Simulation summary

Within DFT (LDA), the Cs-K-Au compound CsKAu in Pnma, no. 62 is found to have a net magnetization of 0.00 μB/atom. Ba1 O6 Sr1 W1 Zn1 in F-43m, no. 216 was studied in r²SCAN+rVV10, where its atomic volume equals 12.8 A^3/atom. Within r²SCAN+D4, harmonic, Cl4 O3 Ta2 in C2/m, no. 12 is found to have a lowest zone-center optical phonon frequency from r2SCAN (imaginary modes shown as negative) of 49 cm⁻¹, a r2SCAN wavenumber of the highest optical mode at Γ excluding the non-analytical term of 837 cm⁻¹, a DFT (r2SCAN) frequency of the lowest-lying period-doubling lattice mode (imaginary taken as negative) of 8 cm⁻¹, a largest imaginary phonon frequency (r2SCAN, given as negative, 0 if none) of 0 cm⁻¹, a maximum phonon energy ħω_max (r²SCAN) of 983 cm⁻¹ and an average phonon frequency ⟨ω⟩ calculated with r2SCAN of 266 cm⁻¹. Within r²SCAN+rVV10, Lu6SbTe5 in P-3m1 is found to have a theoretical density of 9.26 g/cm^3, a formation energy ΔEcp relative to the most competing phases of 45 meV per atom, a cohesive energy of the solid of 4.85 eV/atom and a density of states at the Fermi energy of 0.46 per eV per atom. Within r²SCAN+rVV10, RaSnS2 (radium tin sulfide) in C2/m, no. 12 is found to have an atomic volume of 31.1 A^3/atom. Within time-dependent LDA, vacancy-ordered double perovskite Cs2TeCl6 in Fm-3m, no. 225 is found to have a TDDFT principal electron energy-loss peak position of 21.2 eV. Within DFT (r2SCAN), PdAsTe in P213 is found to have a heat of formation of -0.31 eV/atom. Br2 Cs1 Ge1 I1 in Amm2, no. 38 was studied in DFT (r2SCAN), where its ε_inf equals 6.27. Within r²SCAN+rVV10, Ag2 Cs1 P1 S4 in I-42m, no. 121 is found to have a theoretical density of 4.42 g/cm^3 and a cohesive energy of the solid of 3.44 eV/atom. Within DFT (PBEsol), the Sr-Pd-Be compound SrPd2Be2 in I4/mmm, no. 139 is found to have a heat of formation of -0.42 eV/atom. Within DFT (r2SCAN), scheelite-type CaMoO4 in I41/a, no. 88 (remark: without LO-TO splitting) is found to have a top zone-centre optical mode of 895 cm⁻¹. Measurements on CaMoO4 (I41/a) find a highest zone-centre phonon of 877 cm⁻¹ (Raman spectroscopy). CaAg5P in I4/mmm was studied in DFT (r2SCAN), where its r2SCAN square-wire resistivity ρ (w = 8 nm, T = 300 K) equals 38.2 μΩ cm. Within isotropic Eliashberg theory in PBEsol, Ti3Si (titanium silicide) in Pm-3n, no. 223 is found to have an isotropic Migdal–Eliashberg critical temperature of 18.6 K. Ge1 H1 La1 Ru1 in P4/nmm, no. 129 was studied in DFT (PBEsol), where its phonon-limited electrical resistivity at 300 K in the lowest-resistivity direction equals 43.99 μΩ cm, its ratio of the largest to the smallest principal resistivity equals 1.56, its resistivity due to phonon scattering at 77 K, calculated with Ziman's formula equals 8.97 μΩ cm, its temperature coefficient of the phonon-limited resistivity at 300 K equals 0.36 % per K, its Drude relaxation time at 300 K equals 17.0 fs and its PBEsol plasma energy equals 2.40 eV. CaNiAs (calcium nickel arsenide) in P-6m2, no. 187 was studied in DFT (r2SCAN), where its net magnetization equals 0.00 μB/atom. C2 Lu4 Pb1 Sb1 in P63/mmc, no. 194 was studied in r²SCAN+rVV10, where its net magnetization equals 0.00 μB/atom.